Calculated properties

Task: estimate the r2SCAN+rVV10 result for Na5BiSe4 (Immm).
Answer: volume 27 Å³ per atom

Task: estimate the r2SCAN+rVV10 result for LaY₅Sb₆ (#12).
Answer: volume 30 Å³ per atom

Q: What does DFT-r2SCAN give for MoCoP (#189)?
A: The volume is 12 Å³ per atom.

Task: estimate the DFT-r2SCAN result for Ca₂Rh₂Sn (#127).
Answer: volume 22 Å³ per atom

Q: What does DFT-r2SCAN give for ScRhAu2 (P4/mmm)?
A: The volume is 17 Å³ per atom.

Task: estimate the r2SCAN+U result for Y₂VO₅ (#19).
Answer: volume 13 Å³ per atom

Task: estimate the DFT-r2SCAN result for Cr₂RuIr₉ (#123).
Answer: volume 14 Å³ per atom

Task: estimate the r2SCAN+rVV10 result for AgHgBr₄ (#12).
Answer: volume 28 Å³ per atom

Q: What does DFT-r2SCAN give for Ca3SiO (Pm-3m)?
A: The volume is 21 Å³ per atom.
As measured, Ca3SiO (Pnma) has a volume of 20.98 Å³/atom (diffraction).

Q: What does r2SCAN+U give for Gd₃VO₅(OH)₃ (#11)?
A: The volume is 11 Å³ per atom.

Task: estimate the DFT-r2SCAN result for LaAu5 (P6/mmm).
Answer: volume 21 Å³ per atom

Q: What does DFT-r2SCAN give for Sc₄Ru₅Al (#123)?
A: The volume is 16 Å³ per atom.